| Crystal | Symmetry | System | Method | Volume [Å³/atom] | observed |
|---|---|---|---|---|---|
| 2H beta-CuCNS | - | -1.5% uniaxial strain along [11-20] | HSE06 | 17.8 | unstrained CuCNS (Pbca): volume = 16.53 Å³/atom (diffraction) |
| PtKO6I | P312, trigonal | - | r2SCAN | 15.5 | - |